First-principles data

ErPSe4 in I41/amd by r2SCAN+SOC => net moment 0.48 μB per atom
Fe3C2 in Cmcm by DFT-r2SCAN => net moment 0.81 μB per atom
beta-O in R-3m, 1 GPa by HSE06+D3 => net moment 1.00 μB per atom
Zr2VS4Se2 in Cm by MVS => net moment 0.11 μB per atom
CrPtAl in P63/mmc by DFT-PBEsol (remark: not the ground state) => net moment 1.03 μB per atom
FeRhNi4 in Amm2 by BEEF-vdW => net moment 1.04 μB per atom
C2CuN2Se2 in C2/m, 1 GPa by SOGGA11 (remark: doubtful) => net moment 0.00 μB per atom
LaCmBr3Cl3 in P-6, -3% uniaxial deformation along [11-20] by r2SCAN50 => net moment 0.88 μB per atom
MnCo2Sn in Fm-3m, +1.5% biaxial strain in the (111) plane by BLYP => net moment 1.25 μB per atom [measured: unstrained MnCo2Sn (Fm-3m): saturation moment per atom 1.258 μB (5 K, SQUID magnetometry)]
ReTe2Cl12 in P-1, +1.2% uniaxial deformation along [001] by DFT-HSE06 => net moment 0.20 μB per atom
CuAl2O4 in Fd-3m, +1% uniaxial strain along [001], other dimensions held by DFT-r2SCAN => net moment 0.14 μB per atom
BaBe2NiB2O6F2 in P-3 by DD-r2SCANH => net moment 0.14 μB per atom